With GW (G₀W₀@HSE06), we obtain for RuO4 (I-42m) a computed smallest direct gap of 6.155 eV.

Calculations on CS14 (#166) ((0001) plane strained biaxially by +1.5%) with HSE06+D3 yield a computed smallest direct gap of 3.783 eV, a hole mass (harmonic mean over directions) of 2.926 m_e, an energy relative to the unstrained cell of 0.287 meV/atom and a mean in-plane stress, positive in tension of 0.165 GPa.

With WC, we obtain for Sr2CuO2I (#166) (-2.4% (0001) biaxial strain, out-of-plane dimension fixed) a computed smallest direct gap of 2.604 eV.

With evGW@r2SCAN, we obtain for Na2LaSbTe3S (#6) a computed smallest direct gap of 2.453 eV.

Calculations on beta-SnSe (Cmcm) (+1.5% biaxial strain in the (001) plane) with r2SCAN+rVV10 yield a computed smallest direct gap of 0.601 eV. Experimentally, unstrained SnSe (orthorhombic (GeS-type, Pnma)) has a smallest direct gap of 1.07 eV (single crystal, 20 K, photoreflectance).

With hybrid DFT (HSE06), we obtain for CsHgGaF6 (#149) (under +1.5% shear between [11-20] and [1-100]) a computed smallest direct gap of 5.175 eV, an energy relative to the unstrained cell of 0.131 meV/atom and a shear stress of 0.140 GPa.

With HSE12s, we obtain for YScO3 (#62) (ε_[001] = -3%, uniaxial) a computed smallest direct gap of 6.808 eV and a median energy of the optical transitions of 10.81 eV.

Calculations on CTe2 (#60) (+1.6% (001) biaxial strain, out-of-plane dimension fixed) with GW (G₀W₀@r2SCAN) yield a computed smallest direct gap of 2.559 eV.